Computed values

diamond-cubic Ge [Fd-3m], substitutional P dopant, dopant: P, 6.25% by PBE => a-axis lattice constant 5.766 Å, average distance from the dopant site to its 4 nearest neighbors 2.494 Å, change in average atomic volume 0.292 %
WGeSi, (110)-oriented slab, approximately 14 Å thick by PBE => a-axis lattice constant 4.648 Å, lattice parameter b 8.078 Å, avg. NN distance r_NN 2.581 Å, separation of the outermost nuclei along the surface normal 12.03 Å
rutile MoO2 by LDA => a-axis lattice constant 4.851 Å, length of lattice vector c 2.667 Å, crystal density 6.771 g/cc, avg. NN distance r_NN 1.932 Å, minimum distance between any two atoms 1.932 Å [experiment: a = 4.847, c = 2.814 Å (diffraction); MoO2 (monoclinic, P21/c): density 6.34 g/cm³]
Ruddlesden–Popper Ti3Sr4O10 by PBEsol => a-axis lattice constant 3.890 Å, length of lattice vector c 27.99 Å [experiment: a = 3.9 Å (Ruddlesden-Popper n=3)]
monoclinic Nb2Ta2P3N [C2], P-site Si (next to 2 Nb and 4 Ta), dopant: Si, 8.33% by PBEsol => a-axis lattice constant 4.567 Å, lattice parameter b 11.10 Å, length of lattice vector c 4.556 Å, average distance from the dopant site to its 6 nearest neighbors 2.465 Å, change in average atomic volume 0.475 %
MnP-type PtSi by LDA => a-axis lattice constant 5.570 Å, lattice parameter b 3.599 Å, length of lattice vector c 5.891 Å, crystal density 12.55 g/cc, avg. NN distance r_NN 2.413 Å, minimum distance between any two atoms 2.413 Å [experiment: a = 5.595, b = 3.603, c = 5.932 Å (diffraction, on the paper's own axes), density 12.4 g/cm³ (orthorhombic, 298 K)]
tetragonal Cr2ZnO4 [I41/amd], Zn-site Cu, 1/4 substitution by PBEsol => a-axis lattice constant 5.901 Å, length of lattice vector c 8.090 Å, average distance from the dopant site to its 4 nearest neighbors 1.966 Å, change in average atomic volume -0.599 %
rhombohedral GaBAs2 [R3m] by r2SCAN => a-axis lattice constant 3.695 Å, length of lattice vector c 18.39 Å
CoNiB2 [Amm2], C substituting for B (next to 2 B), 8.33% C by PBEsol => a-axis lattice constant 2.939 Å, lattice parameter b 2.918 Å, length of lattice vector c 7.170 Å, average distance from the dopant site to its 2 nearest neighbors 1.664 Å, change in average atomic volume -0.242 %
trigonal NbZr3Hf2N6 [P3m1], Zr-site Ta (site 3 of 3), dopant: Ta, 11.1% by PBEsol => a-axis lattice constant 3.102 Å, length of lattice vector c 16.33 Å, average distance from the dopant site to its 6 nearest neighbors 2.222 Å, change in average atomic volume -0.692 %
Hf2Ti2CN [Pm] by PBE => a-axis lattice constant 5.191 Å, lattice parameter b 3.206 Å, length of lattice vector c 5.192 Å, cell angle beta (conventional cell) 90.03 degrees
rhombohedral GeSb2Se2Te2 [R3m], Se-site As (3-fold site), dopant: As, 25% by r²SCAN+rVV10 => a-axis lattice constant 4.082 Å, length of lattice vector c 40.52 Å, average distance from the dopant site to its 3 nearest neighbors 2.732 Å, change in average atomic volume -2.098 %
trigonal ordered Sc0.5Al0.5N [P3m1] by PBE => a-axis lattice constant 3.340 Å, length of lattice vector c 5.209 Å
trigonal B2NP [P3m1] by PBEsol => a-axis lattice constant 2.876 Å, length of lattice vector c 4.853 Å
trigonal GaAlSbBi [P3m1], Bi-site Si, 25% Si-doped, at a (0001) biaxial strain of +0.75% (ordered structure's axes) by PBE => a-axis lattice constant 4.494 Å, length of lattice vector c 7.165 Å, average distance from the dopant site to its 4 nearest neighbors 2.497 Å, change in average atomic volume -2.304 %
cubic Ge3N4 [I-43d], N-site C, 1/16 substitution by PBE => a-axis lattice constant 6.922 Å, average distance from the dopant site to its 3 nearest neighbors 1.926 Å, change in average atomic volume 1.078 %
monoclinic ordered Zr0.5Ti0.5O2 [P2/c] by PBEsol => a-axis lattice constant 5.475 Å, lattice parameter b 5.490 Å, length of lattice vector c 5.751 Å, crystal density 4.416 g/cc, avg. NN distance r_NN 1.949 Å, cell angle beta (conventional cell) 117.9 degrees [experiment: Zr0.5Ti0.5O2 (orthorhombic, Pbcn): density 5.15 g/cm³ (theoretical density from unit cell)]
triclinic InPd2Sr2 [P-1], In-site Ag, 1/6 substitution by r2SCAN => a-axis lattice constant 6.026 Å, lattice parameter b 6.024 Å, length of lattice vector c 8.358 Å, average distance from the dopant site to its 4 nearest neighbors 2.830 Å, change in average atomic volume -0.741 %
monoclinic GeSiN2O [Cm], Si-site Al, dopant: Al, 25% by PBEsol => a-axis lattice constant 5.705 Å, lattice parameter b 9.286 Å, length of lattice vector c 5.064 Å, average distance from the dopant site to its 4 nearest neighbors 1.827 Å, change in average atomic volume 3.761 %
rhombohedral ZnGeN2 [R3m], N-site O (next to 3 Ge and 1 Zn), 1/14 substitution by LDA => a-axis lattice constant 3.192 Å, length of lattice vector c 15.53 Å, average distance from the dopant site to its 4 nearest neighbors 2.064 Å, change in average atomic volume 1.731 %
orthorhombic CrVAs2 [Pmc21] by r2SCAN => a-axis lattice constant 3.306 Å, lattice parameter b 6.152 Å, length of lattice vector c 5.710 Å, crystal density 7.228 g/cc, avg. NN distance r_NN 2.396 Å, minimum distance between any two atoms 2.380 Å
tetragonal TcAgO4 [I41/a] by LDA => a-axis lattice constant 5.142 Å, length of lattice vector c 11.06 Å, crystal density 6.127 g/cc, avg. NN distance r_NN 1.833 Å, minimum distance between any two atoms 1.726 Å [experiment: a = 5.303, c = 11.81 Å (100 K, diffraction)]
triclinic InBiI2Br4 [P1] by rVV10 => a-axis lattice constant 7.133 Å, lattice parameter b 7.186 Å, length of lattice vector c 7.560 Å, crystal density 5.147 g/cc, avg. NN distance r_NN 2.834 Å, average layer-to-layer distance 6.492 Å
monoclinic PdSeS [P21/c] by PBEsol => a-axis lattice constant 5.606 Å, lattice parameter b 5.698 Å, length of lattice vector c 7.414 Å, crystal density 6.100 g/cc, avg. NN distance r_NN 2.280 Å, cell angle beta (conventional cell) 91.27 degrees
tetragonal ordered PbZr0.5Ti0.5O3 [P4mm] by PBE => a-axis lattice constant 5.673 Å, length of lattice vector c 4.433 Å
trigonal Al2GaP3 [P3m1], P-site Si (next to 1 Al and 3 Ga), dopant: Si, 16.7% by PBE => a-axis lattice constant 3.884 Å, length of lattice vector c 9.736 Å, average distance from the dopant site to its 4 nearest neighbors 2.488 Å, change in average atomic volume 1.613 %
rhombohedral AlSc3YN5 [R3m] by PBE => a-axis lattice constant 3.199 Å, length of lattice vector c 39.00 Å
orthorhombic ordered W0.75Mo0.25Si2 [Cmmm], W-site Fe (site 1 of 2), 1/9 substitution by r2SCAN => a-axis lattice constant 4.532 Å, lattice parameter b 7.790 Å, length of lattice vector c 9.060 Å, average distance from the dopant site to its 10 nearest neighbors 2.578 Å, change in average atomic volume -0.680 %
monoclinic TiTe2 [C2/m] by PBE+D3(BJ) => a-axis lattice constant 6.399 Å, lattice parameter b 3.699 Å, length of lattice vector c 6.369 Å, crystal density 6.677 g/cc, avg. NN distance r_NN 2.747 Å, average distance from Ti to its 6 nearest neighbors 2.748 Å [experiment: TiTe2 (hexagonal, P-3m1): density 6.34 g/cm³]
monoclinic AuCu2Ni [P2/m], Au-site Li, dopant: Li, 25% by LDA => a-axis lattice constant 4.378 Å, lattice parameter b 2.590 Å, length of lattice vector c 8.511 Å, average distance from the dopant site to its 12 nearest neighbors 2.536 Å, change in average atomic volume -3.165 %
tetragonal ZrGeO4 [I-4m2], Zr-site Sc, 1/5 substitution by LDA => a-axis lattice constant 3.782 Å, length of lattice vector c 10.15 Å, average distance from the dopant site to its 6 nearest neighbors 2.074 Å, change in average atomic volume -0.733 %
monoclinic ZrSe2 [P21/c] by r2SCAN => a-axis lattice constant 6.454 Å, lattice parameter b 6.720 Å, length of lattice vector c 6.682 Å